compound  symmetry  case  method  remark  result  measured
Mn4CaBaAs4  Pm, no. 6  under biaxial strain of +1% in the (001) plane  GGA-PBEsol  -  N(E) within ~0.2 eV of EF 0.720 states/eV per atom; spin polarization near the Fermi level 4.13 %; largest local magnetic moment (spin contribution) 2.989 μ_B; elastic strain energy 1.092 meV per atom; average in-plane stress (tensile positive) 0.851 GPa  -
AlAuS2  P42/m, no. 84  -  DFT-LDA  doubtful: it relaxed to a cell whose proportions differ from the given one's by over 8%  lowest zone-center optical phonon frequency (negative if imaginary) 45.52 cm^-1  -
MnScLi2Se4  P2/m, no. 10  -  MGGAC  -  net magnetic moment μ 0.50 Bohr magnetons per atom  -
NiPdFeMn  P2/m, no. 10  -  GGA-PBEsol  not the ground state  lowest zone-center optical phonon frequency (negative if imaginary) 99.31 cm^-1  -
Nb2Ru3Co  R-3m  on the lattice of Nb2Fe3Co  r²SCAN  -  average nearest-neighbor distance ⟨dNN⟩ 2.558 Å; average Ru-site bond length (6 nearest neighbors) 2.438 Å  -
GaZn4Y  Cmmm, no. 65  -  PET-OMat-S (machine-learned potential)  -  formation energy -0.29 eV/atom  -
TiPt  P213, no. 198  -  PET-OMat-S (machine-learned potential)  -  average volume per atom 16.3 Å³ per atom  TiPt (Pm-3m): volume = 16.26 Å³/atom (diffraction)
PdCu2F5  C2/m  -  PBEsol+DMFT  -  largest screened d-shell local moment in the paramagnetic phase 1.759 μ_B; largest instantaneous d-shell magnetic moment 1.822 μ_B  -